Calculated properties

Experiment gives MnBi (low-temperature phase, NiAs type, P63/mmc) a band gap of 0 eV (metallic, no gap).
Q: What does GGA-PBE give for hexagonal MnBi (manganese bismuth) [P63/mmc]?
A: The calculated E_g is 0.0 eV.

Task: estimate the WC result for calcite-type scandium borate.
Answer: calculated E_g 4.3 eV

Q: What does LAK give for Sr2PbZr3O9 [P4/mmm] (at 4 GPa)?
A: The calculated E_g is 3.6 eV.

Task: estimate the HSE result for trigonal CdZnO2 [P3m1].
Answer: calculated E_g 1.0 eV

Q: What does GGA-PBEsol give for Sr2ZrRuO6 [I4/m] (+3.6% uniaxial strain along [100], other dimensions held)?
A: The calculated E_g is 0.0 eV.

In experiments on unstrained Cd3Se3O10 (P21), the band gap is 4.39 eV (298 K, UV-vis diffuse reflectance).
Q: What does PBE0@PBE give for monoclinic Cd3Se3O10 [P21] (under biaxial strain of -3% in the (010) plane)?
A: The calculated E_g is 5.7 eV.

Q: What does GGA-PBEsol give for tetragonal Fe2Pt3Ni3 [P-4m2]?
A: The calculated E_g is 0.0 eV.

Experiment gives MgSc2S4 (Fd-3m) a band gap of 3.0 eV (powder, 300 K, optical).
Q: What does WC give for MgSc2S4 [Fd-3m]?
A: The calculated E_g is 1.4 eV.